Simulation summary

monoclinic TiNb2O7; r2SCAN+U; bulk modulus K: 171 GPa
Mg3(PO4)2 (space group P21/c); DFT (r2SCAN); bulk modulus K: 88 GPa [observed: Mg3(PO4)2 (chopinite (Mg-sarcopside), Mg3(PO4)2-II, P21/c): bulk modulus 81.6 GPa (powder, 300 K, synchrotron energy-dispersive XRD)]
Ba3La2Bi3 (space group P6_3/mcm); r2SCAN+rVV10; bulk modulus K: 34 GPa
Hg3Te2Cl2 (space group I2_13); r2SCAN+rVV10; bulk modulus K: 25 GPa